DFT-PBEsol run on HfPd2Al (P63/mmc, No. 194) finished: lowest optical phonon at the zone centre (negative if imaginary) = 84.65 cm⁻¹, resistivity from phonons at 300 K (in the basal plane) = 18.03 μΩ cm, resistivity from phonons at 300 K (along c) = 32.49 μΩ cm, electron-phonon coupling constant λ = 0.408, electrons' mean free path at 300 K = 6.232 nm [observed: HfPd2Al (Fm-3m): electron–phonon coupling constant = 0.68 (polycrystal, by McMillan's formula, inverted McMillan formula from Tc and the Debye temperature)]
DFT-PBEsol run on RbNaZn2As2 (P-3m1, No. 164) finished: lowest optical phonon at the zone centre (negative if imaginary) = 49.38 cm⁻¹
DFT-PBEsol run on In3AlN3Sb (Pmm2) finished: formation energy = 0.03 eV per atom
OFR2 run on VRu2Si (Fm-3m), at 7.5 GPa (remark: not the ground state) finished: net magnetic moment = 0.25 μB per atom